According to r²SCAN+SOC, Zr₃C₂N (space group P3̄m1) has an atomic volume of 12.8 A^3/atom.
At the HSE06 hybrid DFT level, VTe2 (space group P-6m2) (+1% biaxial strain in the (0001) plane) shows a maximum local spin moment of 1.488 μB.
According to PET-OMat-S (machine-learned potential), Cu2SiS3 (space group Imm2) has an atomic volume of 17.8 A^3/atom.
According to rMS-RPBEl, barium indium oxide (Ba₃InO) (space group Pm3̄m) has a formation energy of -1.19 eV atom⁻¹.
According to rev-vdW-DF2, the Pt-Cu compound Pt₇Cu (space group Fm3̄m) (remark: without LO-TO splitting) has a highest Γ-point phonon frequency of 208 cm-1.
At the DFT (PBEsol) level, Sb₂CrO₂S₃ (space group I4/mmm) shows a formation energy of -0.70 eV atom⁻¹.
According to GW (G0W0@HSE06), B₂CS (space group I4̄2d) has a calculated Eg of 2.58 eV.
According to SG4, cubic BaZrO3 (space group Pm-3m) (remark: without LO-TO splitting) has a highest Γ-point phonon frequency of 505 cm-1. Measurements on BaZrO3 (Pm-3m) find a highest zone-centre phonon of 516 cm⁻¹ (cubic perovskite, single crystal, infrared reflectivity with Kramers-Kronig analysis).
At the HSE03 level, Mg₃PI₃ (space group Pm) shows a calculated Eg (direct) of 3.011 eV.
At the WC level, β-cristobalite SiO₂ (space group I4̄2d) (biaxially strained by +4.5% in the (100) plane) shows a calculated Eg of 5.37 eV. In the lab, unstrained SiO2 (amorphous, fused silica) shows a band gap of 9.0 eV (298 K).
At the PET-OMAD-S (machine-learned potential) level, Hg₅S₄Te (space group I4̄m2) (remark: without LO-TO splitting) shows a highest Γ-point phonon frequency of 256 cm-1.
According to DFT (PBEsol), CsRbLi₂Zn₂O₄ (space group C222) has a VRH shear modulus G of 25.94 GPa, a Young's modulus E in the Hill approximation of 67.17 GPa, an ω_max(Γ) of the simulation cell of 543.8 cm-1, an energy relative to the composition-weighted average of RbLiZnO₂ and CsLiZnO₂ in their I4̄m2 forms of 1.378 meV per atom, a Hill-averaged Poisson ratio of 0.295 and an aggregate compressional wave velocity VP of 4.250 km/s.
At the r2SCAN meta-GGA level, gamma-TiAl shows a ρ0λ within the basal plane of 8.517 10⁻¹⁶ Ω m² and a ρλ along the c-axis of 10.74 10⁻¹⁶ Ω m².
According to r2SCAN meta-GGA, TaNbP₂O₁₀ (space group Amm2) has a crystal density of 4.371 g/cm3, a mean nearest-neighbour distance of 1.652 Å, an a of 6.593 Å, a b-axis length of 6.588 Å, a c-axis lattice parameter of 8.673 Å and an average distance from the P site to its 5 nearest neighbors of 1.634 Å.
According to RPA@r²SCAN, sodium gold oxide (NaAuO₂) (space group Cmcm) has a formation energy of -0.81 eV atom⁻¹.
At the PET-OMAD-S (machine-learned potential) level, the Zr-Au-Al compound ZrAuAl (space group P6₃/mmc) (+1.5% uniaxial deformation along [112̄0]) shows a lowest zone-center optical phonon frequency (negative if imaginary) of -41.63 cm-1.
According to vdW-DF, the Zr-V-Ru compound ZrVRu₂ (space group P4/mmm) has a density of states N(E) averaged over approximately EF ± 0.4 eV of 1.163 states/eV per atom, a spin polarization near the Fermi level of 46.32 % and a maximum local spin moment of 0.856 μB.
At the HSE06 hybrid DFT level, the Ta-Ag-Au compound Ta₁₀AgAu (space group C2/m) shows an atomic volume of 17.9 A^3/atom.
At the r2SCAN meta-GGA level, the Ca-Pd-In compound Ca₂PdIn (space group P4/mmm) shows an a of 3.600 Å, a c-axis lattice parameter of 7.639 Å, a crystal density of 5.054 g/cm3 and a mean nearest-neighbour distance of 3.125 Å.
At the WC level, the Ta-Ni-Sn compound TaNi₆Sn (space group P4/mmm) (remark: doubtful: it includes the strain energy of another functional's geometry) shows a formation energy of -0.27 eV atom⁻¹.
At the LDA (VWN) level, the Hg-La-Cd compound Hg₄LaCd (space group P4/mmm) shows a density of states N(E) averaged over approximately EF ± 0.2 eV of 0.626 states/eV per atom.
According to r2SCAN meta-GGA, yttrium gallium aluminum nitride (Y₃GaAlN₅) (space group R3m) has a crystal density of 4.731 g/cm3, a mean nearest-neighbour distance of 2.074 Å, an a of 3.481 Å, a c-axis lattice parameter of 43.51 Å and an average distance from the Y site to its 4 nearest neighbors of 2.223 Å.
According to r2SCAN meta-GGA, InBN2 (space group P-4m2) (+3% uniaxial strain along [001]) has an a of 2.908 Å, a c-axis lattice parameter of 4.800 Å, a crystal density of 6.288 g/cm3, a mean nearest-neighbour distance of 1.791 Å, a d_min(B–first shell) of 1.676 Å and a d_max from B to its first coordination shell of 1.676 Å.
At the DFT (PBEsol) level, titanium zinc nitride (Ti₂ZnN) (space group C2/m) shows a density of states N(E) averaged over approximately EF ± 0.4 eV of 0.594 states/eV per atom.